First-principles data

At the DFT-PBEsol level, CdNi₃O₄ (No. 221) ([111] axis strained by +1%, remaining dimensions unchanged) (remark: doubtful) shows a net magnetization of 0.18 Bohr magnetons per atom.
According to DFT-PBE, a sheet of Sb2TaNbS8 (+1% biaxial strain in its plane) has a total energy per atom referenced to zero strain of 2.197 meV/atom and a mean normal membrane stress (tension positive) of 0.869 N/m.
As measured, AgI (P63mc) has a bulk modulus of 24 GPa (B4, 295 K). According to MACE-MPA-0+D3(BJ) (machine-learned potential), β-silver iodide (No. 186) has an incompressibility of 30 GPa.
At the DFT-PBEsol level, Fe₂Ru₃Ni₃ (No. 47) shows a formation energy per atom of 0.10 eV atom⁻¹.
At the DFT-r2SCAN level, Ge2SSe (R-3m) shows an average volume per atom of 20.8 Å3/atom.
At the DFT-PBEsol level, ZnGePAs (P3m1) shows an incompressibility of 70 GPa.
At the rev-vdW-DF2 level, D022 tantalum trialuminide (No. 139) shows an electronic density of states near the Fermi level (within about 0.2 eV) of 0.152 states/eV per atom and a mean Fermi speed of 3.464 10⁵ m/s.
According to vdW-DF-cx, In₄Al₂N₃P₃ (No. 8) (under +6.75% shear between [010] and [100]) has an electronic density of states near the Fermi level (within about 0.4 eV) of 0.108 states/eV per atom.
According to vdW-DF-C09, HfVO₄ (No. 115) (at 3 GPa) has a net magnetization of 0.17 Bohr magnetons per atom.
Experimentally, Ba2YNbO6 (Fm-3m) has a band gap of 3.8 eV (powder, diffuse reflectance). According to PBE0, cubic double perovskite BYNO has a calculated E_g of 5.15 eV.
As measured, unstrained Si3N4 (P63/m) has a volume of 10.39 Å³/atom (150 K, diffraction). According to GFN1-xTB (tight binding), β-silicon nitride (No. 176) (+2.4% biaxial strain parallel to (0001)) has an average volume per atom of 11.7 Å3/atom.
According to DFT-PBE, tetragonal InTe (I4/mcm) (-1.5% uniaxial strain along [110]) (remark: without LO-TO splitting) has a maximum zone-center phonon frequency (no LO-TO splitting) of 177 cm^-1.
At the DFT-PBE level, InBN2 (P3m1) shows an average volume per atom of 10.7 Å3/atom.
At the DFT (LDA) level, a two-dimensional crystal of GeBiInSe₄ (remark: doubtful: the gap is so narrow that the bands may be inverted) shows a harmonic average of the effective mass of holes over crystal directions of 0.536 m0.
According to rev-vdW-DF2, NiPTe₃ (No. 12) has a formation energy per atom of -0.01 eV atom⁻¹.
At the DFT-PBEsol level, Ga₂AlAs₃ (No. 44) shows an a-axis length of 4.028 angstrom, a lattice parameter b of 12.07 angstrom, a lattice parameter c of 5.681 angstrom, a density of 4.705 g/cc, an average nearest-neighbor distance of 2.461 angstrom and a shortest center-to-vertex distance in the As coordination polyhedron of 2.458 angstrom.
According to DFT (LDA), GaIn₆P₇ (No. 160) has an electron band mass of 0.05 m0.
According to PET-OMAD-S (machine-learned potential), TiSiTaC₃ (No. 20) has a G_Hill of 68.00 GPa, an E_VRH of 182.6 GPa, a highest Γ-point phonon frequency of the simulation cell of 774.6 cm^-1, a total energy with respect to the Imm2-ordered phase of -0.617 meV/atom, a VRH Poisson's ratio of 0.343 and a polycrystalline longitudinal sound velocity of 6.594 km/s.
According to GLLB-SC, CdBiS₂Cl (No. 62) (-3% biaxial strain parallel to (100)) has a calculated E_g of 3.74 eV.
In the lab, Al (Fm-3m) shows a shear modulus of 26.1 GPa (fcc, polycrystal), a Young's modulus of 70.6 GPa (fcc, 293 K), a C11 of 106.8 GPa (fcc, 298 K) and a C12 of 60.7 GPa (fcc, 298 K). At the DFT-PBEsol level, aluminum shows an electronic density of states near the Fermi level (within about 0.2 eV) of 0.384 states/eV per atom, a mean Fermi speed of 14.91 10⁵ m/s, a G_Hill of 35.39 GPa, an E_VRH of 92.94 GPa, an elastic stiffness c11 of 122.6 GPa and an elastic stiffness c12 of 63.04 GPa.
According to DFT-r2SCAN, ZrTi2N3 (Immm) (-2% biaxial strain in the (001) plane) has an a-axis length of 3.026 angstrom, a lattice parameter b of 4.295 angstrom, a lattice parameter c of 9.400 angstrom, a density of 6.225 g/cc, an average nearest-neighbor distance of 2.110 angstrom and a shortest center-to-vertex distance in the N coordination polyhedron of 2.092 angstrom.
According to PBE+D3(BJ), antimony telluride (No. 166) (at 3 GPa) has a change in cell volume of -5.719 %.
At the GFN1-xTB (tight binding) level, In5GaN6 (Cm) (+1.6% uniaxial strain along [001]) shows a total energy per atom referenced to zero strain of 0.983 meV/atom and a uniaxial stress (tension positive) of 1.207 GPa.
According to PET-OMat-S (machine-learned potential), In₂B₂SbAs₂P (No. 25) has a G_Hill of 33.22 GPa and an E_VRH of 86.38 GPa.
According to PW91, CoNiAl₂ (No. 31) has an average volume per atom of 12.2 Å3/atom.
At the DFT-PBE level, rock-salt TiN (Fm-3m) (-0.8% uniaxial strain along [001]) shows an electronic density of states near the Fermi level (within about 0.2 eV) of 0.421 states/eV per atom, a mean Fermi speed of 7.070 10⁵ m/s, a total energy per atom referenced to zero strain of 1.113 meV/atom and a uniaxial stress (tension positive) of -4.536 GPa.
According to AM05, niobium phosphide (No. 187) has an electronic density of states near the Fermi level (within about 0.2 eV) of 0.254 states/eV per atom, a mean Fermi speed of 3.207 10⁵ m/s, an isotropically averaged Drude plasma energy of 2.298 eV, an intraband plasma frequency ω_p (E ∥ c) of 2.771 eV, a directionally averaged resistivity–mean free path product of 38.55 10⁻¹⁶ Ω m² and a basal-plane ρλ of 44.44 10⁻¹⁶ Ω m².
According to MACE-MPA-0 (machine-learned potential), Sr₂RuPbO₆ (No. 87) has a minimum optical phonon frequency ω_min at the Γ point (imaginary modes negative) of -110.4 cm^-1.
At the DFT-r2SCAN level, HfZrMo₂O₈ (No. 10) shows a net magnetization of 0.33 Bohr magnetons per atom.
According to DFT-r2SCAN, CuMnSb (No. 119) has a net magnetization of 0.00 Bohr magnetons per atom.
At the GFN1-xTB (tight binding) level, In₂GaAs₃ (No. 156) (17% unlike-species pairs, P3m1 ordering) shows an average volume per atom of 26.1 Å3/atom.
According to GFN1-xTB (tight binding), GeSi4C4Sn (P3m1) (+0.8% biaxial strain in the (11-20) plane) has an average volume per atom of 13.6 Å3/atom.